Computed values

Within r²SCANh, Na2Ti6O13 (space group C2/m) is found to have a lattice constant a of 15.076 Å, a lattice constant b of 3.717 Å, a lattice constant c of 9.172 Å and a cell angle β of 98.95 degrees.
Within revTPSS, gold(III) chloride (space group P21/c) (remark: it relaxed far from the starting structure) is found to have a lattice constant a of 8.416 Å, a lattice constant b of 12.140 Å, a lattice constant c of 6.888 Å and a cell angle β of 116.71 degrees. In the lab, it shows a = 6.57, b = 11.04, c = 6.44 Å (X-ray cell quoted from Acta Cryst. 11, on the paper's own axes).
Within PBE0, chalcopyrite copper indium telluride is found to have a lattice constant a of 6.242 Å and a lattice constant c of 12.522 Å. Experimentally, it has a = 6.179, c = 12.36 Å (tetragonal).
Within PBE, chalcopyrite-type zinc silicon phosphide is found to have a lattice constant a of 5.419 Å and a lattice constant c of 10.538 Å. In experiments on it, a = 5.4, c = 10.44 Å.